Calculated properties

| Compound | Symmetry | Method | Remark | Result | measured |
|---|---|---|---|---|---|
| SnGe2SiO8 | P2/m | SCAN | doubtful: it includes the strain energy of another functional's geometry | ΔHf -2.1 eV per atom | - |
| Mo₉TaTi₂ | Immm | vdW-DF-C09 | doubtful: it includes the strain energy of another functional's geometry | ΔHf -0.1 eV per atom | - |
| BaO₃Ti | P2₁/m | GGA-PBEsol | without LO-TO splitting | ω_max(Γ) 813 cm⁻¹ | BaO3Ti (P4mm): highest zone-centre phonon = 515 cm⁻¹ (single crystal, Raman) |
| HgSe₃TeZn₃ | Pmm2 | PET-OMAD-S (machine-learned potential) | - | arithmetic mean of the Voigt and Reuss shear moduli 22.70 GPa; Hill Young's modulus EH 59.96 GPa; Voigt-Reuss-Hill Poisson ratio ν_VRH 0.321; polycrystalline longitudinal sound velocity 3.707 km/s; speed of sound (shear waves, polycrystal) 1.905 km/s; Debye temperature ΘD from the average sound velocity 216.5 K | - |